Substitutional Zn on the Cu site in InCuPI in I2_12_12_1, No. 24 (25% Zn-doped) was studied in r²SCAN+D3(BJ)-ATM, where its calculated width of the largest electronic gap close to EF equals 0.434 eV and its calculated ε(lowest unoccupied) − ε(highest occupied) equals 0.000 eV. A neutral Te vacancy (next to 3 Ge and 3 Sb) in a sheet of GeSb2SeTe3 (calculated in a cell of 28 atoms) was studied in PBE0@PBE, where its calculated width of the largest electronic gap close to EF equals 1.196 eV and its calculated ε(lowest unoccupied) − ε(highest occupied) equals 1.196 eV. Substitutional As on the P site (next to 4 In) in Ga2In2AlP5 in I-4m2, No. 119 (substitution level 1/25) was studied in DFT (LDA), where its calculated width of the largest electronic gap close to EF equals 0.768 eV and its calculated ε(lowest unoccupied) − ε(highest occupied) equals 0.768 eV. CsHClF in Ima2, No. 46 was studied in r²SCAN+D4, where its calculated width of the largest electronic gap close to EF equals 5.862 eV and its calculated ε(lowest unoccupied) − ε(highest occupied) equals 5.862 eV. Experiment gives WO3 (monoclinic, P21/c) a band gap of 2.8 eV. WO3 in P2_1/c, No. 14 was studied in SCAN, where its calculated width of the largest electronic gap close to EF equals 2.126 eV and its calculated ε(lowest unoccupied) − ε(highest occupied) equals 2.126 eV. N substituting for O (next to 1 Hf, 1 Ti and 1 V) in Hf2TiVO8 in Cm (12.5% N) was studied in MS2, where its calculated width of the largest electronic gap close to EF equals 1.924 eV and its calculated ε(lowest unoccupied) − ε(highest occupied) equals 1.924 eV. A neutral Si-on-Zr antisite (site 2 of 2) in Zr2GeSiO8 in I-4 (24-atom cell) was studied in HSE06@PBE, where its calculated width of the largest electronic gap close to EF equals 4.519 eV and its calculated ε(lowest unoccupied) − ε(highest occupied) equals 4.519 eV. PbGeO4 in Pmn21 was studied in PBE+D3(BJ), where its calculated width of the largest electronic gap close to EF equals 0.256 eV and its calculated ε(lowest unoccupied) − ε(highest occupied) equals 0.256 eV. Experiment gives Cu2HgGeS4 (high-temperature orthorhombic, Pmn21) a band gap of 1.6 eV. stannite Cu2HgGeS4 in I-42m was studied in DFT-r2SCAN, where its calculated width of the largest electronic gap close to EF equals 0.318 eV and its calculated ε(lowest unoccupied) − ε(highest occupied) equals 0.318 eV. Within DFT-PBEsol, substitutional Sr on the Ba site in Ba2KAsBr2 in Amm2, No. 38 (substitution level 1/8) is found to have a calculated width of the largest electronic gap close to EF of 0.977 eV and a calculated ε(lowest unoccupied) − ε(highest occupied) of 0.977 eV. AlGaN2 in P3m1, No. 156 was studied in DFT (LDA), where its calculated width of the largest electronic gap close to EF equals 3.057 eV and its calculated ε(lowest unoccupied) − ε(highest occupied) equals 3.057 eV. TiHfSrBaO6 in I-4, No. 82 was studied in PBE+U, where its calculated width of the largest electronic gap close to EF equals 2.791 eV and its calculated ε(lowest unoccupied) − ε(highest occupied) equals 2.791 eV. Within HSE06@PBE, a neutral Se vacancy (site 2 of 6) in MgCd4ZnSe6 in Pm (24-atom cell) is found to have a calculated width of the largest electronic gap close to EF of 2.115 eV and a calculated ε(lowest unoccupied) − ε(highest occupied) of 2.115 eV. Within r²SCAN+rVV10, substitutional Cl on the Br site in α-BeBr2 (substitution level 1/20) is found to have a calculated width of the largest electronic gap close to EF of 5.899 eV and a calculated ε(lowest unoccupied) − ε(highest occupied) of 5.899 eV. Experimentally, undoped Al0.25Ga0.25In0.5P (alloy, F-43m) has a band gap of 2.25 eV (disordered alloy, at direct-indirect crossover composition). Within HSE03, neutral antisite Ga on the Al sublattice in AlGaIn2P4 in R3m, No. 160 (calculated in a cell of 32 atoms) is found to have a calculated width of the largest electronic gap close to EF of 1.509 eV and a calculated ε(lowest unoccupied) − ε(highest occupied) of 1.509 eV. Within HSE06@PBE, neutral antisite Sn on the Si sublattice in SnSi3C4 in P-43m, No. 215 (calculated in a cell of 64 atoms) is found to have a calculated width of the largest electronic gap close to EF of 2.459 eV and a calculated ε(lowest unoccupied) − ε(highest occupied) of 2.459 eV. In the lab, Li3N (P6/mmm) shows a band gap of 2.2 eV (300 K). Within DFT-PBEsol, alpha-Li3N is found to have a calculated width of the largest electronic gap close to EF of 1.081 eV and a calculated ε(lowest unoccupied) − ε(highest occupied) of 1.081 eV. Experiment gives undoped WSe2 (P63/mmc) a band gap of 1.16 eV (single crystal, indirect, photocurrent spectroscopy). Within DFT-HSE06, a neutral Se interstitial in 2H-WSe2 in P63/mmc (under +0.5% of biaxial strain in the (0001) plane, 24-atom cell) is found to have a calculated width of the largest electronic gap close to EF of 0.551 eV and a calculated ε(lowest unoccupied) − ε(highest occupied) of 0.076 eV. Within r²SCAN0, substitutional N on the O site (site 3 of 4) in K6Si2O7 in P2_1/c, No. 14 (substitution level 1/14) (remark: doubtful) is found to have a calculated width of the largest electronic gap close to EF of 3.839 eV. InSc2YN4 in I-4m2, No. 119 was studied in PBE0, where its calculated width of the largest electronic gap close to EF equals 2.545 eV and its calculated ε(lowest unoccupied) − ε(highest occupied) equals 2.545 eV. Within HSE06@PBE, SnP2O6 in R3, No. 146 (remark: doubtful) is found to have a calculated width of the largest electronic gap close to EF of 3.018 eV. In experiments on In0.5Ga0.5N (alloy, wurtzite, P63mc), the band gap is 1.75 eV (film, 295 K, optical absorption). A neutral N vacancy (next to 1 Ga and 3 In) in GaInN2 in P3m1, No. 156 (calculated in a cell of 36 atoms) was studied in DFT-PBEsol, where its calculated width of the largest electronic gap close to EF equals 1.156 eV and its calculated ε(lowest unoccupied) − ε(highest occupied) equals 0.000 eV. Within DFT-r2SCAN, substitutional Bi on the Te site (site 2 of 2) in Mg4S3Te in Pm, No. 6 (substitution level 1/4) (remark: doubtful) is found to have a calculated width of the largest electronic gap close to EF of 1.193 eV. A sheet of GeAsSe was studied in r²SCAN+D3(BJ), where its calculated width of the largest electronic gap close to EF equals 2.213 eV and its calculated ε(lowest unoccupied) − ε(highest occupied) equals 2.213 eV. Substitutional Ge on the Ga site in CuPt-ordered AlGaAs2 (substitution level 1/7) was studied in DFT-r2SCAN, where its calculated width of the largest electronic gap close to EF equals 0.977 eV and its calculated ε(lowest unoccupied) − ε(highest occupied) equals 0.000 eV. Measurements on undoped Nb2O5 (phase not stated) find a band gap of 3.48 eV. Substitutional Sn on the Nb site in Nb2O5 in Pbam, No. 55 (substitution level 1/8) was studied in DFT-HSE06, where its calculated width of the largest electronic gap close to EF equals 2.125 eV, its calculated ε(lowest unoccupied) − ε(highest occupied) equals 2.059 eV, its net spin magnetisation per cell equals 1 Bohr magnetons and its largest local magnetic moment (spin contribution) equals 0.717 Bohr magnetons. Within DFT-HSE06, substitutional Mo on the Nb site in NbTaLi2O6 in R3, No. 146 (substitution level 1/4) is found to have a calculated width of the largest electronic gap close to EF of 3.136 eV, a calculated ε(lowest unoccupied) − ε(highest occupied) of 0.000 eV, a net spin magnetisation per cell of 1 Bohr magnetons and a largest local magnetic moment (spin contribution) of 0.497 Bohr magnetons. Substitutional In on the Si site in SnMg2SiO6 in R3, No. 146 (substitution level 1/4) was studied in DFT-r2SCAN, where its calculated width of the largest electronic gap close to EF equals 3.936 eV and its calculated ε(lowest unoccupied) − ε(highest occupied) equals 0.000 eV. Within HSEsol, substitutional C on the N site (next to 4 In, 1 Sc and 1 Y) in InScYN3 in I4mm, No. 107 (substitution level 1/15) (remark: doubtful) is found to have a calculated width of the largest electronic gap close to EF of 0.660 eV. Within HSE06@PBE, InLiCs2Cl6 in Fm-3m, No. 225 is found to have a calculated width of the largest electronic gap close to EF of 4.330 eV and a calculated ε(lowest unoccupied) − ε(highest occupied) of 4.330 eV. A neutral Y vacancy (site 2 of 2) in Y4AsO4Cl in P2/m, No. 10 (calculated in a cell of 30 atoms) was studied in DFT-PBE, where its calculated width of the largest electronic gap close to EF equals 0.976 eV and its calculated ε(lowest unoccupied) − ε(highest occupied) equals 0.340 eV. Measurements on undoped GaP0.2As0.8 (alloy, F-43m) find a band gap of 1.65 eV (300 K, direct, electroreflectance). Substitutional Ge on the As site (site 1 of 2) in Ga5PAs4 in Cm, No. 8 (substitution level 1/12) was studied in DFT-PBEsol, where its calculated width of the largest electronic gap close to EF equals 0.526 eV and its calculated ε(lowest unoccupied) − ε(highest occupied) equals 0.000 eV.